WC predicts that Au5Sn (R32) has a DOS within ~0.2 eV of E<sub>F</sub> of 0.284 states/eV per atom. PET-MAD-S 1.6 (machine-learned potential) gives Ta<sub>2</sub>VN<sub>3</sub> (tantalum vanadium nitride) (P6<sub>3</sub>/mmc) a formation energy from the elements of -1.1 eV atom⁻¹. PBEsol gives the Sc-Mg-Ga compound Sc<sub>3</sub>MgGa<sub>2</sub> (P4/mmm) a compression modulus of 70 GPa. r2SCAN predicts that the Nb-Cu compound Nb<sub>5</sub>Cu (Cmmm) has a DOS within ~0.2 eV of E<sub>F</sub> of 1.028 states/eV per atom. EAM (force field) gives ZrNi5 (Cmmm) (+1.6% uniaxial strain along [010]) a cell volume per atom of 12 Å^3/atom. MN12-SX predicts that Ga2AsP (P-4m2) (2 + 2 superlattice) has a calculated band-gap energy of 1.9 eV. As measured, Ga2AsP (alloy, F-43m) has a band gap of 2.0 eV (300 K). HISS gives Sc2PBi (P63/mmc) (at 0.5 GPa) a lowest ω<sub>opt</sub>(Γ) (< 0 if imaginary) of 62.56 cm-1. r2SCAN predicts that ZrPdP (P-62m) has a cell volume per atom of 16 Å^3/atom. r2SCAN gives Sr8RuIr3 (Pm-3m) (+2% uniaxial strain along [111], other dimensions held) a mean nearest-neighbour distance of 3.133 Å, a shortest Ru–neighbor distance in the first coordination shell of 3.142 Å and a longest Ru–X distance (X = first-shell neighbor) of 3.203 Å. PBEsol gives CsGeSe<sub>3</sub> (P-1) a transverse elastic wave velocity in the polycrystal of 1.294 km s⁻¹ and an elastic Debye temperature θ<sub>D</sub> of 134.3 K. PBEsol gives the Rh-Ni-Al compound RhNiAl<sub>2</sub> (P4/mmm) an elastic constant C<sub>13</sub> of 161.5 GPa, an elastic constant C<sub>33</sub> of 246.8 GPa, an elastic constant C<sub>44</sub> of 123.0 GPa, a Drude plasma energy ħω_p averaged over directions of 5.314 eV, a free-carrier plasma energy in the ab plane of 5.394 eV and a Drude plasma frequency for light polarized along c of 5.150 eV. LDA predicts that CuNa<sub>2</sub>AsS<sub>4</sub> (I-42m) has a lowest ω<sub>opt</sub>(Γ) (< 0 if imaginary) of 67.57 cm-1. rev-vdW-DF2 gives the Re-Rh compound ReRh<sub>2</sub> (Immm) a DOS within ~0.2 eV of E<sub>F</sub> of 0.900 states/eV per atom and a Fermi-surface average of v<sub>F</sub> of 4.511 10⁵ m/s. HSEsol gives Ti3AlC (Pm-3m) a DOS within ~0.2 eV of E<sub>F</sub> of 0.413 states/eV per atom. r2SCAN gives β-tin Ge a calculated band-gap energy of 0.0 eV. PET-OMAD-S (machine-learned potential) predicts that the Ti-Al compound TiAl<sub>3</sub> (P6<sub>3</sub>/mmc) has a Hill shear modulus of 62.06 GPa, a Young's modulus (Voigt–Reuss–Hill average) of 153.1 GPa, an E − E(I4/mmm) of 61.41 meV/atom, a ν<sub>H</sub> of 0.233, a polycrystalline longitudinal sound velocity of 7.175 km s⁻¹ and a transverse elastic wave velocity in the polycrystal of 4.231 km s⁻¹. Measurements on TiAl3 (I4/mmm) find a Poisson's ratio of 0.18. Measurements on TiAl3 (tI8, I4/mmm) find a shear modulus of 93 GPa (polycrystal, average of single-crystal constants). Measurements on TiAl3 (I4/mmm) find a Young's modulus of 215 GPa.